DFT results

With PBEsol, we obtain for A15 IrV₃ (remark: without LO-TO splitting) a highest-frequency Γ mode without LO–TO splitting of 334 cm⁻¹.
Calculations on NbZrCN (I4₁md) with PBEsol (remark: without LO-TO splitting) yield a highest-frequency Γ mode without LO–TO splitting of 634 cm⁻¹.
With PBEsol, we obtain for PtGeO2 (R-3m) (remark: without LO-TO splitting) a highest-frequency Γ mode without LO–TO splitting of 523 cm⁻¹.
With r²SCAN, we obtain for Zr₂HfC₂N (P3m1) (remark: without LO-TO splitting) a highest-frequency Γ mode without LO–TO splitting of 640 cm⁻¹.
Calculations on NbTa₂N₃ (P-6) with MACE-MPA-0 (machine-learned potential) (remark: without LO-TO splitting) yield a highest-frequency Γ mode without LO–TO splitting of 547 cm⁻¹.
With PBEsol+D3(BJ), we obtain for antifluorite Li₂Te (remark: without LO-TO splitting) a highest-frequency Γ mode without LO–TO splitting of 333 cm⁻¹.
With PET-MAD-S 1.6 (machine-learned potential), we obtain for NbSiC₂ (P3m1) (remark: without LO-TO splitting) a highest-frequency Γ mode without LO–TO splitting of 826 cm⁻¹.
As measured, AgI (P63mc) has a highest zone-centre phonon of 112 cm⁻¹ (nanostructure, Raman scattering). Calculations on beta-AgI (P6₃mc) (pressure: 1 GPa) with r²SCAN (remark: without LO-TO splitting) yield a highest-frequency Γ mode without LO–TO splitting of 124 cm⁻¹.
As measured, Ga2ZnSe4 (I-4) has a highest zone-centre phonon of 259 cm⁻¹ (room-temperature Raman). Calculations on defect chalcopyrite Ga₂ZnSe₄ with PBEsol (remark: without LO-TO splitting) yield a highest-frequency Γ mode without LO–TO splitting of 254 cm⁻¹.
With PBEsol, we obtain for Mg₂La (Fd-3m) (remark: without LO-TO splitting) a highest-frequency Γ mode without LO–TO splitting of 305 cm⁻¹.
Calculations on Al₂BSb₃ (P3m1) with PBEsol (remark: without LO-TO splitting) yield a highest-frequency Γ mode without LO–TO splitting of 547 cm⁻¹.
Calculations on CdCl2-type CdBr₂ (pressure: 1 GPa) with PBE+D3(BJ) (remark: without LO-TO splitting) yield a highest-frequency Γ mode without LO–TO splitting of 162 cm⁻¹.
Calculations on half-Heusler CoZrAs with LDA (remark: without LO-TO splitting) yield a highest-frequency Γ mode without LO–TO splitting of 264 cm⁻¹.
With LDA, we obtain for Hf2TiC3 (P-3m1) (remark: without LO-TO splitting) a highest-frequency Γ mode without LO–TO splitting of 696 cm⁻¹.
With PET-OMat-S (machine-learned potential), we obtain for VTa₂N₃ (P-6m2) (remark: without LO-TO splitting) a highest-frequency Γ mode without LO–TO splitting of 628 cm⁻¹.
With PET-OMat-S (machine-learned potential), we obtain for BeWO4 (F-43m) (remark: without LO-TO splitting) a highest-frequency Γ mode without LO–TO splitting of 1039 cm⁻¹.
Calculations on KICl₂ (R-3m) with PET-OMat-S (machine-learned potential) (remark: without LO-TO splitting) yield a highest-frequency Γ mode without LO–TO splitting of 239 cm⁻¹.
Calculations on VTaN₂ (P-6m2) with SevenNet-l3i5 (machine-learned potential) (remark: without LO-TO splitting) yield a highest-frequency Γ mode without LO–TO splitting of 745 cm⁻¹.
Calculations on GaYN₂ (P3m1) with PBEsol (remark: without LO-TO splitting) yield a highest-frequency Γ mode without LO–TO splitting of 629 cm⁻¹.
Calculations on NbZrSi₂ (R-3m) with PBEsol (remark: without LO-TO splitting) yield a highest-frequency Γ mode without LO–TO splitting of 384 cm⁻¹.
Calculations on NbTiCN (P4/mmm) with PBEsol (remark: without LO-TO splitting) yield a highest-frequency Γ mode without LO–TO splitting of 606 cm⁻¹.
Calculations on Ca2ZnN2 (I4/mmm) with PET-OMAD-S (machine-learned potential) (remark: without LO-TO splitting) yield a highest-frequency Γ mode without LO–TO splitting of 671 cm⁻¹.
When unstrained CeO2 (fluorite, Fm-3m) is measured, the highest zone-centre phonon is 465 cm⁻¹. Calculations on ceria (CeO2) (Fm-3m) (+1% biaxial strain in the (001) plane) with SevenNet-0 (machine-learned potential) (remark: without LO-TO splitting) yield a highest-frequency Γ mode without LO–TO splitting of 416 cm⁻¹.
With PBEsol, we obtain for hexagonal Na₃P (under biaxial strain of -2% in the (0001) plane) (remark: without LO-TO splitting) a highest-frequency Γ mode without LO–TO splitting of 256 cm⁻¹.
Experimentally, unstrained CdF2 (Fm-3m) has a highest zone-centre phonon of 315 cm⁻¹ (300 K, Raman scattering). Calculations on cubic CdF₂ (-3% [001] uniaxial strain) with PBEsol (remark: without LO-TO splitting) yield a highest-frequency Γ mode without LO–TO splitting of 342 cm⁻¹.
Experimentally, CuInO2 (3-layer polytype, R-3m) at ambient pressure has a highest zone-centre phonon of 678 cm⁻¹ (powder, Raman). Calculations on 2H-CuInO2 (P63/mmc) (at 8 GPa) with PBEsol (remark: without LO-TO splitting) yield a highest-frequency Γ mode without LO–TO splitting of 761 cm⁻¹.
Experimentally, unstrained ZnS (F-43m) has a highest zone-centre phonon of 277.5 cm⁻¹ (16 K, Raman scattering). Calculations on sphalerite (ZnS) (under biaxial strain of -1.2% in the (001) plane) with PBE (remark: without LO-TO splitting) yield a highest-frequency Γ mode without LO–TO splitting of 271 cm⁻¹.
In experiments on BaS (Fm-3m), the highest zone-centre phonon is 150 cm⁻¹ (infrared reflection TO mode). With PBEsol, we obtain for rock salt BaS (remark: without LO-TO splitting) a highest-frequency Γ mode without LO–TO splitting of 145 cm⁻¹.
With PBEsol, we obtain for ordered Mg₀.₇₅Cd₀.₂₅Se (P-43m) (remark: without LO-TO splitting) a highest-frequency Γ mode without LO–TO splitting of 298 cm⁻¹.
With PBEsol, we obtain for Nb₂HfN₃ (I4/mmm) (remark: without LO-TO splitting) a highest-frequency Γ mode without LO–TO splitting of 608 cm⁻¹.
Experiment gives MoBaO4 (I41/a) at ambient pressure a highest zone-centre phonon of 892 cm⁻¹ (spontaneous Raman). With PBEsol, we obtain for scheelite-type MoBaO₄ (I4₁/a) (pressure: 3 GPa) (remark: without LO-TO splitting) a highest-frequency Γ mode without LO–TO splitting of 896 cm⁻¹.
Calculations on Sr2ZnN2 (I4/mmm) (+1.5% biaxial strain in the (001) plane) with PBEsol (remark: without LO-TO splitting) yield a highest-frequency Γ mode without LO–TO splitting of 667 cm⁻¹.